Computed values

| formula | space group | case | method | remark | result | experiment |
|---|---|---|---|---|---|---|
| calciotantite (Ta4CaO11) | - | P substituting for O (site 3 of 3), 1 in 22 | revPBE0 | - | calculated width of the largest electronic gap close to EF 2.765 eV; calculated energy gap between occupied and unoccupied states 2.765 eV; total magnetic moment per cell 1 Bohr magnetons; largest atomic spin magnetic moment 0.535 Bohr magnetons | undoped Ta4CaO11 (P6322): band gap = 4.4 eV (powder) |
| Sr-Zn compound SrZn3 | C2/m | (100) surface plane, 15.2 Å film | HSE06 | - | mean density of states in a window of roughly ±0.4 eV centred on EF 0.443 states/eV per atom | - |
| Y8Ge3PS4 | R-3m | neutral Y self-interstitial, 32-atom cell | r²SCAN | - | mean density of states in a window of roughly ±0.4 eV centred on EF 0.236 states/eV per atom | - |
| Hf-Ti-Sn compound HfTi6Sn4 | R-3m | - | r²SCAN | - | volume 19 A^3/atom | - |
| cupric oxide | P42/mmc | As substituting for Cu, 1 in 16 | HSE06 | - | mean density of states in a window of roughly ±0.4 eV centred on EF 0.407 states/eV per atom | - |
| W-Mo compound W2Mo | Cmcm | (001) surface plane, 11.1 Å film | PET-OMAD-S (machine-learned potential) | - | γ_surf 3.3 J m-2 | - |
| CsKAs3 (cesium potassium arsenide) | Fmmm | - | HSE06 | - | calculated band gap 0.8 eV | - |
| Cr3Si-type AlMo3 | - | Cr substituting for Mo, 1 in 24 | PBEsol | - | mean density of states in a window of roughly ±0.4 eV centred on EF 0.451 states/eV per atom | - |
| PtV2Te6 (platinum vanadium telluride) | C2/m | sheet, 1 layer | r2SCAN+D3(BJ)-ATM | - | mean density of states in a window of roughly ±0.2 eV centred on EF 0.451 states/eV per atom; near-EF spin polarization 49.20 %; largest atomic spin magnetic moment 1.731 Bohr magnetons | - |
| TaNbW6 | Imm2 | (010) surface, 4.5 Å film | r²SCAN | - | workfunction 4.6 eV | - |
| Ag-Cu compound Ag5Cu4 | Fmmm | - | PET-MAD-S 1.6 (machine-learned potential) | - | volume 15 A^3/atom | - |
| MnCuSeTe | Cm | neutral antisite Se on the Te sublattice, 32-atom cell | HSE06 | - | mean density of states in a window of roughly ±0.4 eV centred on EF 0.361 states/eV per atom; near-EF spin polarization -3.10 %; total magnetic moment per cell 0.481 Bohr magnetons; largest atomic spin magnetic moment 4.377 Bohr magnetons | - |
| Sn2Si5Ge7 | I-4m2 | - | r²SCAN | - | lattice parameter a 4.027 Å; lattice parameter c 40.12 Å | - |
| Mg-Sc-Ir compound MgSc2Ir | P4/mmm | (110) surface plane, 4.4 Å film | HSE06 | - | mean density of states in a window of roughly ±0.2 eV centred on EF 0.795 states/eV per atom | - |
| Co-Cu-Pd compound Co12CuPd3 | P-6m2 | - | PET-OMat-S (machine-learned potential) | - | E_form 0.1 eV per atom | - |
| HgAl2SnO6 (mercury aluminum tin oxide) | R-3 | - | PBEsol | - | E_form -2.0 eV per atom | - |
| CV2 | P-3m1 | Ru substituting for vanadium, 1 in 18 | PBEsol | - | substitutional energy 0.8 eV | - |
| SrNi2F6 (strontium nickel fluoride) | P-31m | (11-20) surface plane, 10.4 Å film | PBEsol | - | calculated band gap 1.0 eV | - |
| CoPtO2 delafossite | - | Ni substituting for Co, 25% Ni | r²SCAN | doubtful | mean density of states in a window of roughly ±0.4 eV centred on EF 0.272 states/eV per atom | - |
| AlIn7As5Sb3 | Pm | Sn substituting for As (site 1 of 5), 1 in 10 | r2SCAN+rVV10 | doubtful | total magnetic moment per cell 0.259 Bohr magnetons; largest atomic spin magnetic moment 0.054 Bohr magnetons | - |
| Co-Ni-Cu compound Co3NiCu4 | Amm2 | neutral Co vacancy (next to 4 Co, 6 Cu and 2 Ni), 32-atom cell, from the pure elements | PBEsol | - | formation energy 1.4 eV | - |
| Co-Pt-Pd compound Co5Pt2Pd | I4/mmm | - | PBEsol | - | mean density of states in a window of roughly ±0.4 eV centred on EF 1.159 states/eV per atom; near-EF spin polarization -59.81 %; largest atomic spin magnetic moment 1.844 Bohr magnetons | - |
| lanthanum disilicate | P43212 | - | PBEsol | - | K0 123 GPa | - |
| GaSi2GeC3N | Pm | - | HSE06+BSE | - | n(589 nm) with excitonic effects 2.716 | - |